Computed values

We ran DFT (PBEsol) on a 2D slab of Hf1 Se1 Te1 and found that its average in-plane Young's modulus of the sheet is 59.50 N/m.
When antifluorite Li2Se is calculated with PBE+D3(BJ), the atomic volume is 16.7 Å³/atom. Experiment gives it a volume of 18.05 Å³/atom (diffraction).
We ran DFT (PBE) on Cd5HgZn2Se8 (P3m1) (-1% uniaxial strain along [0001]) and found that its lattice parameter a is 4.316 Å, its lattice constant c is 28.05 Å, its ρ is 5.598 g/cm^3, its mean distance to the closest neighbouring atom is 2.614 Å, its shortest Cd–neighbor distance in the first coordination shell is 2.659 Å and its longest Cd bond length in the first coordination shell is 2.679 Å.
We ran PET-OMat-S (machine-learned potential) on As2 Nb3 Sb2 Ta1 (Cm, No. 8) and found that its B0 is 145 GPa.
We ran vdW-DF on C1 N1 Nb1 Ti1 (R3m, No. 160) and found that its atomic volume is 10.9 Å³/atom.
When Al5 Cu1 Ni2 Ru2 (P2/m, No. 10) (uniaxial [001] strain of +1.2%) is calculated with DFT (PBEsol) (remark: doubtful), the average lateral strain is -0.330 %.
When Ca1 Ge2 (P-3m1, No. 164) is calculated with DFT (PBEsol), the atomic volume is 22.5 Å³/atom.
We ran PBE+D3 on stannite Cu2ZnGeSe4 and found that its shear modulus (VRH average) is 22.97 GPa, its VRH Young's modulus is 62.00 GPa, its elastic constant C11 is 86.37 GPa, its elastic constant C12 is 58.10 GPa, its elastic constant C13 is 60.81 GPa and its elastic constant C33 is 85.77 GPa.
When Cl1 Cu1 Mg1 P1 (Pmm2, No. 25) (uniaxial [100] strain of +1.5%) is calculated with PW91, the atomic volume is 23.0 Å³/atom.
We ran DFT (PBE) on wurtzite InN (P63mc) (-0.75% biaxial strain in the (11-20) plane) and found that its E_strained − E_unstrained is 1.145 meV atom⁻¹ and its average of the two in-plane principal stresses (tension taken as positive) is -1.518 GPa.
We ran DFT-LDA on CsCl-type CsBr (Pm-3m, No. 221) (at p = 4 GPa) and found that its me* is 0.49 m_e.
We ran DFT (PBEsol) on Ni2 O1 S1 (R-3m, No. 166) and found that its largest local magnetic moment (spin contribution) is 0.682 μ_B.
When Si2 Ti1 Zr1 (Pmc21, No. 26) is calculated with DFT (PBE), the near-Fermi-level density of states (DOS, window half-width ≈ 0.2 eV) is 0.290 states/eV per atom.
When N2 Ti1 Zr1 (P-6m2, No. 187) is calculated with r2SCAN+rVV10 (remark: doubtful: it includes the strain energy of another functional's geometry), the formation energy per atom is -1.91 eV per atom.
When Fe1 Mn1 (P4/mmm, No. 123) is calculated with DFT (PBE) (remark: doubtful: a missing or small moment may come from starting with too little spin, or none), the near-Fermi-level density of states (DOS, window half-width ≈ 0.2 eV) is 1.490 states/eV per atom and the ⟨vF⟩ is 3.210 10⁵ m/s.
We ran CHGNet 0.3.0 (machine-learned potential) on In2 La1 O6 Y1 (P3m1, No. 156) and found that its atomic volume is 14.0 Å³/atom.
When InGa2AlO6 (R3) (+1% biaxial strain in the (0001) plane) is calculated with DFT (PBE), the lattice parameter a is 5.184 Å, the lattice constant c is 13.72 Å, the ρ is 5.884 g/cm^3, the mean distance to the closest neighbouring atom is 1.967 Å, the shortest Al–neighbor distance in the first coordination shell is 1.946 Å and the longest Al bond length in the first coordination shell is 1.970 Å.
We ran DFT (PBEsol) on zinc-blende GaN (under biaxial strain of +1.2% in the (110) plane) and found that its E_strained − E_unstrained is 3.980 meV atom⁻¹ and its average of the two in-plane principal stresses (tension taken as positive) is 4.757 GPa.
We ran Tersoff (force field) on Ge1 Si5 (P3m1, No. 156) (at p = 2 GPa) (remark: without LO-TO splitting) and found that its highest-frequency Γ mode without LO–TO splitting is 540 cm-1.
When Fe1 O3 Zr1 (R3c, No. 161) is calculated with DFT (PBE), the formation energy per atom is -2.34 eV per atom.
When BaSnS2 (P21/c) (+2% uniaxial strain along [010], other dimensions held) is calculated with DFT (PBEsol) (remark: without LO-TO splitting), the highest-frequency Γ mode without LO–TO splitting is 274 cm-1.
When Ba2 Hf1 O6 Pb1 (P4/mmm, No. 123) is calculated with MACE-MPA-0 (machine-learned potential), the elastic constant C44 is 66.85 GPa, the Voigt-Reuss-Hill Poisson ratio ν_VRH is 0.266, the longitudinal sound speed in the polycrystalline material is 5.335 km/s, the S-wave velocity of the polycrystalline material is 3.012 km/s and the θD from the mean sound velocity is 399.3 K.
When TiTa2W3 (P2/m) is calculated with DFT (PBE), the near-Fermi-level density of states (DOS, window half-width ≈ 0.2 eV) is 0.997 states/eV per atom.
We ran GLLB-SC on Al3 As2 Ga1 P2 (Pm, No. 6) and found that its calculated minimum direct band gap is 2.549 eV.
When BaMg2Bi2 (P-3m1) is calculated with DFT (PBE), the direction-averaged hole mass mh (harmonic mean) is 0.102 m_e.
When Ga2 Mn1 Se4 (I-42m, No. 121) (under biaxial strain of -2.4% in the (001) plane) is calculated with DFT (PBE), the atomic volume is 24.9 Å³/atom. In experiments on unstrained Ga2 Mn1 Se4 (I-4), the volume is 24.76 Å³/atom (diffraction).
We ran LDA+U on Nb1 O10 Ta1 V2 (Amm2, No. 38) (under biaxial strain of +1% in the (001) plane) (remark: doubtful) and found that its me* is 1.12 m_e.
When CoBC (P-6m2) (at 3 GPa) is calculated with DFT (PBE), the near-Fermi-level density of states (DOS, window half-width ≈ 0.2 eV) is 0.994 states/eV per atom, the ⟨vF⟩ is 1.965 10⁵ m/s, the spin polarization P close to the Fermi level is -86.21 % and the largest local magnetic moment (spin contribution) is 1.557 μ_B.
We ran DFT (PBEsol) on C1 Sc1 (Fm-3m, No. 225) (at the lattice parameters of NbC) and found that its near-Fermi-level density of states (DOS, window half-width ≈ 0.2 eV) is 0.602 states/eV per atom, its ⟨vF⟩ is 6.337 10⁵ m/s, its shear modulus (VRH average) is 101.5 GPa, its VRH Young's modulus is 269.4 GPa, its elastic constant C11 is 536.9 GPa and its elastic constant C12 is 122.8 GPa.
We ran SevenNet-0 (machine-learned potential) on Ba2 O1 Te1 (R-3m, No. 166) (biaxially strained by +1.5% in the (11-20) plane, cell otherwise fixed) and found that its E_strained − E_unstrained is 4.298 meV atom⁻¹ and its average of the two in-plane principal stresses (tension taken as positive) is 1.372 GPa.
When Hf1 Te4 W1 (P2/m, No. 10) is calculated with rev-vdW-DF2, the near-Fermi-level density of states (DOS, window half-width ≈ 0.2 eV) is 0.622 states/eV per atom.
When Al5 As2 P1 Sb2 (Cm, No. 8) (uniaxial [001] strain of +1.2%) is calculated with DFT (PBE) (remark: doubtful), the me* is 0.37 m_e.